Simulation summary

PdCl3 (space group C2/c) / HSE06 / calculated least direct gap: 1.43 eV
CoFe5O8 (space group F-43m) / r2SCAN+U / density: 5.09 g/cm³ / energy above competing phases: 19 meV/atom
ZrGeTe (space group Pnma) / r²SCAN / calculated band gap: 0.00 eV; vs experimental value: ZrGeTe (tetragonal ZrSiS-type (PbFCl-type), P4/nmm): band gap 0 eV (metallic, no gap)
Be4CrO5 (space group P42/mmc) / PBE+U / density: 3.53 g/cm³
Na2ZrGe2O7 (space group P-1) / HSE06 / calculated band gap: 5.76 eV
SrZn2As2 (space group P-3m1) / GGA-PBE / formation energy: -0.67 eV/atom
Ca2HgSn (space group Fm-3m) / r²SCAN / volume: 27.9 Å³/atom
La6OsI10 (space group P-1) / GGA-PBE / formation energy: -1.34 eV/atom
ScCo2In (space group Fm-3m) / r²SCAN / largest atomic moment: 1.44 μB / magnetisation: 0.00 T / size of the spin polarisation at Fermi level: 0.0 % / lead of parallel spins over the best other order: -138 meV per magnetic atom
NaEuAs (space group P-62m) / r²SCAN / net magnetic moment: 2.33 μB/atom
ZrCdZn (space group P63/mmc) / r²SCAN (remark: the magnetic order is undecided) / largest atomic moment: 0.16 μB / magnetisation: 0.06 T / size of the spin polarisation at Fermi level: 13 % / lead of parallel spins over the best other order: 3.1 meV per magnetic atom
Lu3B16 (space group Amm2) / r²SCAN / formation energy: -0.39 eV/atom
Ba2AgMoO6 (space group P4/mnc) / r2SCAN+U / formation energy: -2.22 eV/atom
ZnCN2 (space group Fdd2) / r²SCAN / volume: 13.1 Å³/atom; vs experimental value: ZnCN2 (I-42d): volume 13.16 Å³/atom (293 K, diffraction)
PbFe2O4 (space group R3) / r2SCAN+U / largest atomic moment: 3.66 μB / magnetisation: 0.00 T / lead of parallel spins over the best other order: -321 meV per magnetic atom
KCuNiF6 (space group F-43m) / r²SCAN / formation energy: -2.23 eV/atom